First-principles data

## Ge1 Mn4 Si3 (R3)
DFT (r2SCAN) results
maximum magnetic moment on an individual atom: 2.28 Bohr magnetons
magnetization: 0.98 T
abs(P(EF)): 51 %
lowest energy among non-FM spin configurations, referenced to FM: 54 meV per magnetic atom

## SrMnO2 (Pna21)
DFT (r2SCAN) results
volume per atom: 16.4 Å3/atom

## Ge1 Se6 Si2 (I-42d)
r²SCAN+rVV10 results
density: 4.27 g/cm³
E_compound − E_competing phases: 1 meV per atom
cohesion energy: 3.76 eV atom⁻¹

## Bi1 S3 Y1 (Pnma)
DFT (r2SCAN) results
formation enthalpy: -1.40 eV atom⁻¹

## Cu1 Mg1 Mn1 Pt1 Se4 (R3m)
r²SCAN+rVV10 results
density: 6.89 g/cm³
E_compound − E_competing phases: 72 meV per atom
cohesion energy: 3.99 eV atom⁻¹
total density of states (TDOS) at EF: 0.26 per eV per atom

## Ga7 Te10 (R32)
r²SCAN+rVV10 results
formation enthalpy: -0.39 eV atom⁻¹
experimental value: formation enthalpy -958 kJ/mol (relying on a tabulated enthalpy of Ga₂Te₃, at 298 K, by the electromotive force method)

## Al1 As3 Cd1 Ge1 (P4/nmm)
r²SCAN+rVV10 results
volume per atom: 20.2 Å3/atom

## Al4 Be1 Cu22 (F-43m), along: 1 0 0
DFT (r2SCAN) results
ideal tensile strength along ⟨100⟩: 21.1 GPa
critical strain at the ideal tensile strength: 22 %

## As8 Ga7 In1 (F-43m)
hybrid DFT (HSE06) results
volume per atom: 23.6 Å3/atom

## Li1 O3 Sb1 (Pnna)
DFT (r2SCAN) results
theoretical band gap: 3.18 eV

## TiCr2In (I4/mmm)
DFT (r2SCAN) results
density: 6.84 g/cm³
E_compound − E_competing phases: 15 meV per atom
cohesion energy: 3.63 eV atom⁻¹
total density of states (TDOS) at EF: 0.28 per eV per atom

## BaTiO (P-1)
DFT (r2SCAN) results
volume per atom: 25.2 Å3/atom

## rock-salt PbSe (Fm-3m)
DFT (r2SCAN) results
theoretical Eg^dir: 0.67 eV
experimental value: smallest direct gap 0.29 eV (rocksalt, 300 K, direct)

## C1 Cu2 Se3 (C2)
r²SCAN+rVV10 results
formation enthalpy: -0.04 eV atom⁻¹

## Al1 Hf1 Mn2 (Fm-3m)
DFT (r2SCAN) results
net magnetization: 1.35 μB per atom

## Al2 Bi1 Sb1 (P-4m2)
r²SCAN+rVV10 results
volume per atom: 30.5 Å3/atom